Calculated properties

Task: estimate the r2SCAN result for rhombohedral lanthanum ferrite (+1.2% biaxial strain in the (0001) plane).
Answer: average volume per atom 12 A^3/atom
Experiment gives unstrained LaFeO3 (Pnma) a volume of 12.10 Å³/atom (50 K, diffraction).

Task: estimate the HSE06 result for CaBaAs₂ [P6̄m2, hexagonal].
Answer: lowest zone-center optical phonon frequency (negative if imaginary) 99.95 cm-1